hexagonal Ca₃AlP₃ (space group P6₃/m, no. 176) by HSE06 → theoretical direct gap E_g^dir 2.39 eV
orthorhombic MoO₃ (molybdenum trioxide) (space group Fdd2, no. 43) by HSE06 → theoretical direct gap E_g^dir 4.48 eV [measured: MoO3 (orthorhombic alpha-MoO3, Pnma): smallest direct gap = 3.2 eV (nanostructure, diffuse reflectance spectroscopy)]
cubic OsTeS (space group P2₁3, no. 198) by r²SCANh → theoretical direct gap E_g^dir 1.24 eV, theoretical E_g^SOC 0.73 eV, crystal density 10.56 g/cm3, E_hull (compound itself excluded from the hull) 91 meV/atom
monoclinic TlGe₂PH₄Cl₆ (space group P2₁, no. 4) by HSE06 → theoretical direct gap E_g^dir 4.14 eV
clinopyroxene calcium magnesium metasilicate by HSE06 → theoretical direct gap E_g^dir 7.01 eV
triclinic Li₅Ga₁₁Sb₆SiSe₉S₃ (space group P1, no. 1) by HSE06 → theoretical direct gap E_g^dir 1.92 eV
InClF2 (space group Imma) by HSE06 → theoretical direct gap E_g^dir 3.23 eV
trigonal Cu₂GaAlO₄ (space group P3̄m1, no. 164) by HSE06 → theoretical direct gap E_g^dir 3.90 eV, theoretical E_g^SOC 2.86 eV [measured: CuAl0.5Ga0.5O2 (alloy, R-3m): band gap = 2.84 eV (optical absorption)]
hexagonal LiAg₃Ge₂O₆ (space group P6₃/mcm, no. 193) by HSE06 → theoretical direct gap E_g^dir 2.05 eV, theoretical E_g^SOC 2.04 eV
orthorhombic CaNdScO₄ (space group Pnma, no. 62) by HSE06 (remark: 4f levels left out) → theoretical direct gap E_g^dir 4.75 eV, theoretical E_g^SOC 4.74 eV
double perovskite barium zinc tungstate by HSE06 → theoretical direct gap E_g^dir 4.57 eV
tetragonal AlAs (aluminum arsenide) (space group P4₂/mnm, no. 136) by HSE06 → theoretical direct gap E_g^dir 2.27 eV [measured: AlAs (phase not stated): smallest direct gap = 3.1 eV (2 K)]
triclinic K₆LiAl₃Ge₂O₁₂ (space group P1, no. 1) by HSE06 → theoretical direct gap E_g^dir 4.86 eV, theoretical E_g^SOC 4.86 eV
BiS3Cl3 (space group P-3) by HSE06 → theoretical direct gap E_g^dir 2.76 eV, theoretical E_g^SOC 1.88 eV
MgHfO3 (space group R-3) by HSE06 → theoretical direct gap E_g^dir 6.80 eV, theoretical E_g^SOC 6.75 eV, crystal density 7.25 g/cm3, E_hull (compound itself excluded from the hull) 55 meV/atom
triclinic Lu₇SnW₁₁SbO₄₈ (space group P1, no. 1) by HSE06 → theoretical direct gap E_g^dir 5.38 eV, theoretical E_g^SOC 5.33 eV